First-principles data

| Formula | Symmetry | System | Functional | Remark | Result | expt. |
|---|---|---|---|---|---|---|
| Y<sub>2</sub>NiRu (102) | P4/mmm, #123 | Y<sub>2</sub>NiRu termination above Y<sub>2</sub>NiRu | r2SCAN meta-GGA | - | outward relaxation of surface Ru atoms relative to the slab center -0.23 Å; outward relaxation of surface Ni atoms relative to the slab center -0.28 Å | - |
| ScIn(BO3)2 | R-3 | (10-14) surface, ending in half a plane of O over half a plane of O and ScInB2O2 | r2SCAN meta-GGA | - | outward relaxation of surface O atoms relative to the slab center -1.18 Å | - |
| SrGa2Se4 | Cccm | (001) surface, ending in half a plane of Sr over Se, from the bulk band edges | r2SCAN+rVV10 | - | ionization potential 4.5 eV | - |
| PtI<sub>2</sub> | P2<sub>1</sub>/c, #14 | - | r2SCAN+rVV10 | - | exfoliation energy 23.9 meV/Å^2; exfoliation energy 119 meV per atom; ionisation energy I of the free-standing layer 5.78 eV | - |
| MnFe(BO3)2 | P-1 | (011) surface, ending in 2 O over MnFeB2O2 | r2SCAN+U | - | surface energy 0.6 J/m^2 | - |
| C<sub>10</sub>H<sub>12</sub>La<sub>2</sub>O<sub>16</sub> | P2<sub>1</sub>/c, #14 | V<sub>H</sub>, crystallographic site 4e, x/a = 0.3, y/b = 0.72, z/c = 0.01 | HSE06 hybrid DFT | - | (+/0) donor level above the valence band 1.58 eV; donor ionization energy (+/0) 3.96 eV; acceptor ionization energy (0/−) 3.72 eV; (0/−) acceptor level below the conduction band 1.81 eV | - |
| InGaZnO<sub>4</sub> | P2/m, #10 | W<sub>In</sub>-Sn<sub>Ga</sub> complex, ordered alloy | PBE0 | Sn_Ga–W_In(+3) can rearrange into a lower defect; Sn_Ga–W_In(+2) can rearrange into a lower defect | (3+/2+) triple donor level above the valence band 2.70 eV | - |
| Ba<sub>3</sub>(VO)<sub>2</sub>(PO<sub>4</sub>)<sub>4</sub> | P-1, #2 | C<sub>O</sub>, atomic position 2i: 0.05, 0.48, 0.13 | r2SCAN with HSE06 band edges | further charges may be stable | zero-phonon transition energy for hole capture by the q = +1 defect 1.94 eV; E<sub>rel</sub> (h⁺ capture at q = +1) 0.89 eV; mean phonon energy E<sub>ph</sub> for capture of a hole by the +1 charge state 88 meV; S (Huang–Rhys, lower bound) for h⁺ capture at q = +1 10.1; classical nonradiative hole-trapping barrier (defect charge +1 before capture) 0.31 eV; luminescence peak if a centre of charge +1 captures a hole radiatively 1.05 eV | - |
| CdAsP | I2<sub>1</sub>2<sub>1</sub>2<sub>1</sub>, #24 | Si<sub>P</sub> | r2SCAN with HSE06 band edges | - | (+/−) transition level above the valence band 0.25 eV; (+/−) transition level below the conduction band 0.90 eV | - |
| La<sub>2</sub>CuSbS<sub>5</sub> (100) | Ima2, #46 | half a plane of LaSbS termination above 2 S, from the bulk band edges | HSE06 hybrid DFT | - | E<sub>vac</sub> − E<sub>CBM</sub> 2.9 eV | - |
| cubic Na<sub>2</sub>S | - | O<sub>S</sub> | r2SCAN with HSE06 band edges | - | free-to-bound emission linewidth at room temperature (electron capture in charge state +1) 0.53 eV | - |
| ErMoB₄ | Pbam, No. 55 | (2 1 1) surface plane, Mo₂B₇-terminated, with Er₂B beneath, from the bulk band edges | r2SCAN meta-GGA | 4f levels left out | E<sub>vac</sub> − E<sub>CBM</sub> 4.0 eV | - |
| LaNiGa2 | Cmmm | (010) surface, ending in Ga over La | r2SCAN meta-GGA | - | electron work function 4.4 eV | - |
| ScOBr | Pmmn, #59 | - | r2SCAN+rVV10 | - | V/N 20 Å³ per atom | volume = 20.36 Å³/atom (293 K, diffraction) |
| tetragonal Mo<sub>2</sub>N (110) | - | Mo<sub>2</sub>N termination above Mo<sub>2</sub>N | r2SCAN meta-GGA | - | outward relaxation of surface N atoms relative to the slab center 0.22 Å; outward relaxation of surface Mo atoms relative to the slab center -0.18 Å | - |
| Sr2CaMoO6 | Pmmn | - | r2SCAN meta-GGA | - | V/N 14 Å³ per atom | Sr2CaMoO6 (P21/c): volume = 13.79 Å³/atom (diffraction) |